## CdZn3Te4 (P-43m)
r2SCAN results
volume: 30.1 Å³ per atom

## ZrMoN2 (P-3m1, No. 164), P-3m1 ordering, 25% unlike pairs
PET-OMAD-S (machine-learned potential) results
volume: 10.8 Å³ per atom

## ordered Ba0.5Sr0.5Hf0.5Zr0.5O3 (Pmmm, No. 47)
PBEsol results
volume: 14.2 Å³ per atom

## Mo (I4/mmm, No. 139)
PBE results
volume: 16.1 Å³ per atom
experiment: Mo (Im-3m): volume = 15.58 Å³/atom (diffraction)

## Co3Ag3Sn2 (Pmm2), +1% biaxial strain in the (100) plane
PET-OMat-S (machine-learned potential) results
volume: 16.5 Å³ per atom

## ordered Na0.5Li0.5NbO3 (R3, No. 146)
MACE-MPA-0+D3(BJ) (machine-learned potential) results
volume: 11.6 Å³ per atom

## ordered Ta3Ge0.5Si0.5 (Pm-3, No. 200), (110) biaxial strain, ε = -0.5%
SevenNet-0 (machine-learned potential) results
volume: 17.0 Å³ per atom

## Ga5AlN6 (Cm, No. 8), (001) biaxial strain, ε = -2.4%
SevenNet-l3i5 (machine-learned potential) results
volume: 11.2 Å³ per atom

## In2CO (P4/mmm, No. 123)
MACE-MPA-0 (machine-learned potential) results
volume: 13.7 Å³ per atom

## TaMoS4 (P-6m2), -0.5% biaxial strain in the (0001) plane
PBE+D3(BJ) results
volume: 17.9 Å³ per atom

## pyrochlore La2Ti2O7
PBEsol results
volume: 12.7 Å³ per atom
experiment: La2Ti2O7 (P21): volume = 12.65 Å³/atom (diffraction)

## ordered Hf0.25Ti0.75Si0.75Ge0.25 (Pm, No. 6), (010) biaxial strain, ε = -1.6%
PET-OMAD-S (machine-learned potential) results
volume: 15.1 Å³ per atom

## LaSiGeNbO8 (I-4m2, No. 119)
LDA results
volume: 11.9 Å³ per atom

## LiPdAl2 (Fm-3m)
PBE results
volume: 14.2 Å³ per atom
experiment: volume = 13.81 Å³/atom (diffraction)

## ordered Ba0.5Ca0.5TiO3 (P4/mmm, No. 123), uniaxial strain ε = -0.5% along [110]
r2SCAN results
volume: 12.1 Å³ per atom

## BaNi2As2 (C2/m, No. 12), (001) biaxial strain, ε = +2.4%
PET-OMAD-S (machine-learned potential) results
volume: 19.9 Å³ per atom

## fluorite HfO2, at p = 12 GPa
MS2 results
volume: 10.3 Å³ per atom
experiment: HfO2 (Fm-3m) at ambient pressure: volume = 11.15 Å³/atom (diffraction)

## ordered Ga0.5Al0.5P (P3m1, No. 156), uniaxial strain ε = +1% along [1-100]
PET-OMAD-S (machine-learned potential) results
volume: 20.4 Å³ per atom

## cubic Ag2O (Pn-3m), -0.8% biaxial strain in the (110) plane
PBEsol results
volume: 17.3 Å³ per atom
experiment: unstrained Ag2O (Pn-3m): volume = 17.50 Å³/atom (diffraction)

## sphalerite (ZnS)
PET-OMat-S+D3(BJ) (machine-learned potential) results
volume: 19.5 Å³ per atom
experiment: volume = 19.78 Å³/atom (diffraction)

## Co2FeAl (Cmcm, No. 63)
MACE-MPA-0 (machine-learned potential) results
volume: 11.7 Å³ per atom

## ordered PdGe0.5Si0.5 (Pmn21, No. 31)
SevenNet-l3i5 (machine-learned potential) results
volume: 15.9 Å³ per atom

## B2 MgAg (Pm-3m, No. 221)
PBEsol results
volume: 17.7 Å³ per atom
experiment: volume = 17.64 Å³/atom (diffraction)

## GaAlBAs3 (P3m1, No. 156)
PBE results
volume: 20.4 Å³ per atom

## Ti3IrSi4 (Pm), +0.8% biaxial strain in the (001) plane
PBEsol results
volume: 14.2 Å³ per atom

## Y3Ge6N11 (P4bm, No. 100), (001) biaxial strain, ε = +1.5%
PET-OMAD-S+D3(BJ) (machine-learned potential) results
volume: 13.1 Å³ per atom

## PbWSe4 (I41/a, No. 88)
PET-OMAD-S (machine-learned potential) results
volume: 27.9 Å³ per atom

## HfSiO4 (I41md, No. 109), at p = 15 GPa
BLYP results
volume: 10.0 Å³ per atom
experiment: HfSiO4 (I41/amd) at ambient pressure: volume = 10.73 Å³/atom (diffraction)

## MoRu3 (P63/mmc, No. 194), (0001) biaxial strain, ε = +1.5%
PBE results
volume: 14.5 Å³ per atom

## In4GaAs3N8 (P3m1)
PET-OMAD-S (machine-learned potential) results
volume: 14.5 Å³ per atom

## TaNb5N6 (Pmm2, No. 25)
PET-OMat-S (machine-learned potential) results
volume: 11.1 Å³ per atom

## Ga4Cl7 (R-3m, No. 166), at p = 4 GPa
PET-MAD-S 1.6 (machine-learned potential) results
volume: 23.1 Å³ per atom